Compound	Symmetry	System	Theory	Remark	Result	expt.
L10 PtFe	P4/mmm	-	PBE+D3	-	formation energy per atom -0.21 eV/atom	formation enthalpy -45.9 kJ/mol (give or take 0.02)
Cs2KMnF6	Fm-3m	-	RPBE	-	lattice constant a 9.474 angstrom	a = 9.067 Å (single crystal, single-crystal X-ray diffraction)
Nb2CAs MAX phase	-	-	DFT (PBEsol)	-	lattice constant a 3.298 angstrom; c 11.911 angstrom	a = 3.324 Å (powder, X-ray diffraction)
CdP4	P21/c	-	DFT (PBE)	-	formation energy per atom -0.10 eV/atom	-
1T-TiTe2	P-3m1	-	BLYP	it relaxed far from the starting structure	computed bandgap energy 0.00 eV	band gap 0 eV (metallic, no gap)
hexagonal TaB2	-	-	PBE+D3	-	formation energy per atom -0.72 eV/atom	formation enthalpy -209.2 kJ/mol (hexagonal, 298 K)
BiPS4	Ibca	structure from r2SCAN with the rVV10 vdW correction	HISS	-	computed bandgap energy 2.63 eV	-
altaite (PbTe)	-	-	LAK	negative for an imaginary frequency, so the structure is unstable in this method; without LO-TO splitting	highest-frequency Γ mode without LO–TO splitting -56 cm⁻¹	highest zone-centre phonon 31.46 cm⁻¹ (rocksalt, 296 K, inelastic neutron scattering)
HgTlCl3	Pnma	structure from r2SCAN with the rVV10 vdW correction	r²SCAN0	-	computed bandgap energy 4.40 eV	band gap 2.74 eV (single crystal, 292 K, optical absorption edge)
In4Se3	Pnnm	-	r²SCAN+D4	-	formation energy per atom -0.56 eV/atom	-
USi2	I41/amd	-	BEEF-vdW	-	volume per atom 18.3 Å^3/atom	volume 18.14 Å³/atom (diffraction)
cubic BaF2	Fm-3m	-	PBE0	-	clamped-ion dielectric permittivity ε(∞) 2.19	electronic permittivity 2.17 (fluorite, 298 K)
TlAsS2	P21/c	on the r2SCAN+rVV10 structure	G0W0 and the Wannier-Mott model, for the lowest exciton, which may be dark or indirect	estimated for the indirect exciton, with the direct one at 2.49 eV, and with the binding by the Wannier–Mott model	computed opt. band gap 2.31 eV	band gap 2.25 eV (lorandite, single crystal, polarized optical spectroscopy)
AuIn2	Fm-3m	-	r²SCAN+D4	-	compression modulus 72 GPa	-
SnCu2S3	Cc	-	MS2	-	formation energy per atom -0.27 eV/atom	formation enthalpy -0.4557 eV/atom (powder, measured enthalpy of 2CuS + SnS reaction)
Ru2Gd	P63/mmc	-	hybrid DFT (HSE06)	-	volume per atom 17.9 Å^3/atom	-